[HSE06+D3] Cs2MnGeCl6 (Amm2): magnetic moment per atom = 0.00 Bohr magnetons per atom
[r²SCAN+rVV10] orthorhombic Ba₂CaLaSb₂ (Immm): maximum local magnetic moment = 0.21 Bohr magnetons, μ0M = 0.00 T, absolute DOS spin polarization at EF = 0.0 %, ferromagnetic stabilization energy relative to the lowest competing magnetic order = -6.5 meV per magnetic atom
[r2SCAN meta-GGA] orthorhombic RbKLa₂Ti₄O₁₂ (Amm2): magnetic moment per atom = 0.00 Bohr magnetons per atom
[r2SCAN meta-GGA] CsCl-type ScRu: ΔHf = -0.57 eV per atom; vs expt.: formation enthalpy -89 kJ/mol (give or take 0.023, by direct synthesis calorimetry)
[HSE06+D3] monoclinic InAlS₃ (Cc): V/N = 22.9 A^3/atom
[PET-OMAD, Reuss's bound at 300 K, on a structure that the potential relaxed and DFT didn't] hexagonal CaAuCd (P-62m): KR (300 K, MLIP) = 47.5 GPa
[r2SCAN meta-GGA] tetragonal TaHgPbSb (P4/nmm): magnetic moment per atom = 0.00 Bohr magnetons per atom
[r2SCAN meta-GGA] cubic Nb₃Fe₃C (Fd-3m): rms group velocity of electrons at the Fermi energy = 1.79 10⁵ m/s, difference in squared plasma frequency (majority spin minus minority spin) = 1.8 eV²
[HSE06 hybrid DFT] hexagonal NaAlGeO₄ (P6₃): theoretical smallest direct band-gap energy Eg,dir = 5.72 eV
[r²SCAN+rVV10] orthorhombic Na₂Tl₂SiTe₄ (Ibam): ρ = 5.09 g/cm3, cohesion energy = 2.94 eV per atom
[r2SCAN meta-GGA] NaTiON (Pmmn): theoretical band gap = 0.81 eV
[r2SCAN meta-GGA] trigonal Ca₂H₂Te (P-3m1): magnetic moment per atom = 0.00 Bohr magnetons per atom
[r2SCAN meta-GGA] trigonal BeAuScSe₃ (P-3m1): ΔHf = -1.10 eV per atom
[r2SCAN meta-GGA] KLaWH9 (P-6m2): magnetic moment per atom = 0.00 Bohr magnetons per atom
[r²SCAN+rVV10] γ-GaSe: highest hole effective mass in any crystal direction = 1.59 m₀, energy separation to the next band at the valence band maximum = 1.30 eV, minimum interband spacing to the next-higher band over near-edge electron states = 0.56 eV, minimum VB1–VB2 splitting over states near the VBM = 1.21 eV, mean conduction-band effective mass parallel to the layers = 0.24 m₀; vs expt.: GaSe (phase not stated): hole mass 0.5 m_e (density-of-states, approximate value, p-type, Hall constant)
[r²SCAN+rVV10] rhombohedral AgAsSe (R-3m): theoretical band gap = 0.00 eV
[r2SCAN meta-GGA] orthorhombic MnCoGe: ρ = 7.96 g/cm3, formation energy with respect to competing phases = 21 meV/atom, cohesion energy = 4.17 eV per atom, electronic density of states at the Fermi level N(EF) = 0.16 per eV per atom
[r2SCAN meta-GGA] rhombohedral SnSbTe₂ (R-3m): theoretical band gap = 0.00 eV
[r2SCAN meta-GGA] hexagonal LiSnBr₃ (P6₃): electronic contribution to the dielectric constant = 4.68
[DFT (PBE)] rhombohedral LiSbS₂ (R-3m): smallest principal value of the conduction-band effective mass tensor = 0.21 m₀, m*e along the heaviest axis = 3.61 m₀, electron DOS mass = 0.48 m₀, interband spacing to the next-higher band at the electron band edge = 1.21 eV, minimum interband spacing to the next-higher band over near-edge electron states = 0.96 eV, hole effective mass in the lightest direction = 0.69 m₀
[r2SCAN meta-GGA] rhombohedral ErNb₃C₄ (R-3m): Allen-Dynes logarithmic average frequency ωln calculated with the r2SCAN functional = 24.0 meV, London magnetic penetration depth of the defect-free crystal from r2SCAN = 62 nm, coherence length ξ of the defect-free superconductor calculated with the r2SCAN functional = 14 nm, superconducting gap variation over the Fermi surface (r2SCAN) = 30 %, λ⟨ω²⟩ (r2SCAN) = 1592 meV², Jd (clean limit) = 184 MA/cm²
[r2SCAN meta-GGA] TlCrGeS4 (Pm): maximum local magnetic moment = 2.68 Bohr magnetons, μ0M = 0.00 T, ferromagnetic stabilization energy relative to the lowest competing magnetic order = -37 meV per magnetic atom
[r²SCAN, from the optical spectrum] tetragonal In₂Sb (I4/mmm), wavelength: 532, thickness: 10: free-carrier plasma frequency ωp = 6.35 eV
[r2SCAN meta-GGA] trigonal LiBaAgS₂ (P3m1): r2SCAN-calculated ε_inf = 5.34
[r2SCAN meta-GGA] monoclinic RbAlBr₃ (P2₁/c): ΔHf = -1.53 eV per atom
[r2SCAN meta-GGA] Ruddlesden-Popper Ba₂PbO₄ (I4/mmm): r2SCAN-calculated ε_inf = 4.63
[r2SCAN meta-GGA] cubic Zr₂MoTc (Fm-3m): V/N = 18.0 A^3/atom
[r2SCAN meta-GGA] Mn2SbAs (P-6m2): ΔHf = -0.30 eV per atom
[r2SCAN meta-GGA] trigonal Sc₃BN (P3m1): magnetic moment per atom = 0.00 Bohr magnetons per atom
[r²SCAN+rVV10] hexagonal La₂Th₃Sn₃B (P6₃/mcm) (remark: the magnetic order is undecided): maximum local magnetic moment = 0.17 Bohr magnetons, μ0M = 0.03 T, absolute DOS spin polarization at EF = 27 %, ferromagnetic stabilization energy relative to the lowest competing magnetic order = 1 meV per magnetic atom
[a learned potential] hexagonal Hf₃Zr₃PdBi₂ (P-62m), pair: Hf Zr: lowest energy to swap two atoms with a machine-learned force field (MLFF-optimized cells, not reoptimized by DFT) = 0.23 eV, lowest alternative site-ordering energy with the crystal as zero, by MLIP on cells optimised with the MLIP and not DFT (smallest cells, or any cell when clearly below zero) = 26 meV/atom
[r²SCAN+rVV10] trigonal K₃SrPd (P-3m1): ρ = 1.85 g/cm3, formation energy with respect to competing phases = 62 meV/atom, cohesion energy = 2.00 eV per atom, electronic density of states at the Fermi level N(EF) = 0.64 per eV per atom